According to DFT (PBEsol), orthorhombic Hf$_{3}$ZrO$_{8}$ (No. 25) has an electron effective mass m* of 0.93 m₀. At the DFT (PBEsol) level, cubic perovskite CsGeBr$_{3}$ shows an electron effective mass m* of 0.08 m₀. According to DFT (PBE), InScO3 (P3m1) has an electron effective mass m* of 0.34 m₀. At the DFT (PBEsol) level, PbAl2HfO6 (P4/mmm) (at 6 GPa) shows an electron effective mass m* of 0.48 m₀. According to DFT (PBEsol), a freestanding sheet of HfSSe has an electron effective mass m* of 0.32 m₀. According to GLLB-SC, trigonal In$_{2}$GaP$_{3}$ (No. 156) has an electron effective mass m* of 0.11 m₀. At the LAK level, MgZn4Se5 (R3m) (on the lattice of CdZn4Se5) shows an electron effective mass m* of 0.16 m₀. At the DFT (PBEsol) level, beta-quartz GeO$_{2}$ (No. 180) (at 4 GPa) shows an electron effective mass m* of 0.40 m₀. At the DFT (PBE) level, tetragonal GeSi$_{4}$C$_{5}$ (No. 119) (+0.8% biaxial strain in the (001) plane) shows an electron effective mass m* of 0.34 m₀. At the DFT (PBEsol) level, monoclinic GeSiN$_{2}$O (No. 8) shows an electron effective mass m* of 0.41 m₀. According to DFT (PBEsol), orthorhombic Ta$_{3}$N$_{5}$ (No. 44) (+3% biaxial strain in the (001) plane, other dimensions held) has an electron effective mass m* of 0.45 m₀. At the DFT-LDA level, TiSi2GeO8 (P-1) (remark: doubtful) shows an electron effective mass m* of 1.94 m₀. According to WC, Cd3Ga2SiO8 (Cm) has an electron effective mass m* of 0.19 m₀. According to DFT (PBE), cubic Al$_{3}$GaAs$_{4}$ (No. 215) (+3% biaxial strain in the (111) plane) (remark: doubtful) has an electron effective mass m* of 0.14 m₀. At the PBEsol+D3 level, monoclinic As$_{4}$P$_{3}$Cl$_{3}$ (No. 7) (+2.25% biaxial strain in the (001) plane) shows an electron effective mass m* of 0.53 m₀. According to r2SCAN meta-GGA, orthorhombic GeSe$_{2}$ (No. 43) (+2.25% biaxial strain in the (001) plane) has an electron effective mass m* of 4.55 m₀. According to DFT (PBE), GaAl3O6 (Cm) has an electron effective mass m* of 0.35 m₀. At the r2SCAN meta-GGA level, 4H-ZnS (-0.75% biaxial strain in the (0001) plane) shows an electron effective mass m* of 0.20 m₀. As measured, unstrained ZnS (phase not stated) has an electron mass of 0.28 m_e (at Γ). According to DFT (PBE), rhombohedral MgGeO$_{3}$ (No. 155) has an electron effective mass m* of 0.29 m₀. At the WC level, monoclinic Ga$_{2}$B$_{3}$N$_{3}$P$_{2}$ (No. 8) (at 5 GPa) shows an electron effective mass m* of 0.40 m₀. At the PBE+D3 level, Sn3SiC4 (P-43m) (-1.6% biaxial strain in the (001) plane) shows an electron effective mass m* of 0.46 m₀. According to LAK, monoclinic Ge$_{3}$SiO$_{8}$ (No. 12) (+2% uniaxial strain along [001], other dimensions held) has an electron effective mass m* of 0.30 m₀. At the PBEsol+D3 level, Sr3Si2P4 (C2/c) (on the lattice of Sr3Si2As4) shows an electron effective mass m* of 0.41 m₀. At the DFT (PBEsol) level, trigonal InGaP$_{2}$ (No. 156) shows an electron effective mass m* of 0.09 m₀. In the lab, InGaP2 (alloy, F-43m) shows an electron mass of 0.092 m_e (film, optically detected cyclotron resonance). At the r2SCAN meta-GGA level, H4MnO2Br2 (C2/m) (+1% uniaxial strain along [010]) (remark: not the ground state; doubtful) shows an electron effective mass m* of 1.87 m₀. At the DFT (PBEsol) level, orthorhombic BaTiO$_{3}$ (-1.5% biaxial strain in the (010) plane) shows an electron effective mass m* of 0.64 m₀. In the lab, BaTiO3 (P4mm) shows an electron mass of 6.5 m_e (n-type). At the SCAN level, W2Mo2Te5SSe2 (Cm) (+2.4% biaxial strain in the (100) plane) shows an electron effective mass m* of 0.73 m₀. At the mBJ level, rhombohedral Li$_{2}$AsBiO$_{6}$ (No. 146) shows an electron effective mass m* of 0.75 m₀. At the optB88-vdW level, trigonal GaAlSeS (No. 156) shows an electron effective mass m* of 0.56 m₀. At the rev-vdW-DF2 level, h-BN (-2% biaxial strain in the (0001) plane) shows an electron effective mass m* of 0.52 m₀. According to DFT (PBEsol), cubic AlGa$_{3}$P$_{4}$ (No. 215) (+2.4% biaxial strain in the (001) plane) has an electron effective mass m* of 0.31 m₀. At the DFT (PBE) level, monoclinic Pb$_{3}$ZrTi$_{2}$O$_{9}$ (No. 6) (+2.4% biaxial strain in the (001) plane) (remark: doubtful) shows an electron effective mass m* of 1.04 m₀.